DFT results

When SnGe2SiO8 (No. 65) is calculated with TM, the calculated VBM–CBM gap is 2.22 eV.
When W (wolfram) (No. 66) is calculated with DFT (r2SCAN), the calculated VBM–CBM gap is 0.00 eV. As measured, W (Im-3m) has a band gap of 0 eV (a metal, no gap).
When Ga4SiGe3O14 (No. 166) is calculated with DFT (r2SCAN), the harmonic mean of the directional hole effective masses is 1.287 m_0.
We ran DFT-LDA on Lu2Al2GaN5 (No. 166) and found that its calculated VBM–CBM gap is 0.92 eV.
We ran hybrid DFT (HSE06) on AgRhPdZn (No. 216) and found that its lowest optical-branch frequency at the BZ center (negative for an imaginary mode) is 141.4 cm-1.
We ran DFT (PBEsol) on Be2Cd3Te5 (No. 119) and found that its C13 is 39.30 GPa, its C33 is 70.94 GPa, its C44 is 24.98 GPa, its Poisson's ratio (Voigt–Reuss–Hill average) is 0.317, its longitudinal acoustic velocity (polycrystalline average) is 3.606 km/s and its transverse wave speed c_T in a polycrystalline solid is 1.865 km/s.
We ran AM05 on ZnMnSn (No. 129) (cell parameters taken from MgMnSn) and found that its net spin moment is 0.92 Bohr magnetons per atom.
We ran hybrid DFT (HSE06) on Cu2SiSe3 (No. 44) (remark: doubtful) and found that its calculated VBM–CBM gap is 0.62 eV.
When Ti2Mo2Se5Te3 (No. 156) (+3% (0001) biaxial strain) is calculated with vdW-DF-cx, the near-Fermi-level density of states (DOS, window half-width ≈ 0.4 eV) is 0.394 states/eV per atom, the strain-induced change in total energy is 16.47 meV per atom and the average of the two in-plane principal stresses (tension taken as positive) is 3.976 GPa.
When VO2 (vanadium(IV) oxide) (No. 186) is calculated with DFT-LDA (remark: doubtful: it includes the strain energy of another functional's geometry), the enthalpy of formation is -2.52 eV atom⁻¹. Experiment gives V2O4 (alpha, P21/c) a formation enthalpy of -1427.2 kJ/mol (298 K).
When HfCuSn (No. 216) is calculated with DFT-LDA (remark: without LO-TO splitting), the highest-frequency Γ mode without LO–TO splitting is 220 cm-1.
When β-cristobalite silicon dioxide (No. 122) (uniaxial [100] strain of +1%) is calculated with non-SCC DFTB (tight binding), the average volume per atom is 14.2 Å^3/atom. Experiment gives unstrained SiO2 (P3121) a volume of 12.62 Å³/atom (diffraction).
We ran SevenNet-l3i5 (machine-learned potential) on Ca3SeC3 (No. 187) (uniaxial [0001] strain of -2.25%) and found that its strain-induced change in total energy is 3.197 meV per atom and its longitudinal stress in uniaxial tension (+) or compression (−) is -2.358 GPa.
When InAl2PAs2 (No. 119) (uniaxial [110] strain of -2%) is calculated with TM, the calculated VBM–CBM gap is 1.17 eV.
We ran PET-MAD-S 1.6 (machine-learned potential) on NaAcTe2 (P63/mmc) and found that its C44 is 3.85 GPa, its Poisson's ratio (Voigt–Reuss–Hill average) is 0.337, its longitudinal acoustic velocity (polycrystalline average) is 2.598 km/s, its transverse wave speed c_T in a polycrystalline solid is 1.290 km/s and its θ_D^el is 129.0 K.
When NaAgGa2S4 (No. 121) is calculated with DFT (PBEsol) (remark: doubtful), the direction-averaged optical dielectric constant is 5.919 and the directionally averaged long-wavelength refractive index is 2.433.
When TaPd (No. 129) (+1.5% (001) biaxial strain) is calculated with PET-OMat-S (machine-learned potential), the strain-induced change in total energy is 6.342 meV per atom and the average of the two in-plane principal stresses (tension taken as positive) is 4.137 GPa.
When Ti2W (No. 139) (-1.5% (001) biaxial strain) is calculated with r²SCAN+SOC, the near-Fermi-level density of states (DOS, window half-width ≈ 0.2 eV) is 1.535 states/eV per atom, the average Fermi velocity is 2.781 10⁵ m/s, the strain-induced change in total energy is 5.199 meV per atom and the average of the two in-plane principal stresses (tension taken as positive) is -3.478 GPa.
We ran DFT (r2SCAN) on Ti2W4CN5 (P3m1) and found that its near-Fermi-level density of states (DOS, window half-width ≈ 0.4 eV) is 0.411 states/eV per atom.
We ran SevenNet-l3i5 (machine-learned potential) on Ag8Ga (No. 139) and found that its lowest optical-branch frequency at the BZ center (negative for an imaginary mode) is 67.24 cm-1.
When Rb2CsKAg4S4 (C2/m) is calculated with PET-OMat-S (machine-learned potential), the enthalpy of formation is -0.65 eV atom⁻¹.
We ran hybrid DFT (HSE06) on Ag2BaSrSb2 (No. 115) and found that its enthalpy of formation is -0.63 eV atom⁻¹.
When omega-phase titanium (uniaxial [1-100] strain of -1.2%) is calculated with GFN1-xTB (tight binding), the lowest optical-branch frequency at the BZ center (negative for an imaginary mode) is -51.50 cm-1.
When AlPSiS (No. 156) is calculated with rev-vdW-DF2, the lowest optical-branch frequency at the BZ center (negative for an imaginary mode) is 93.04 cm-1.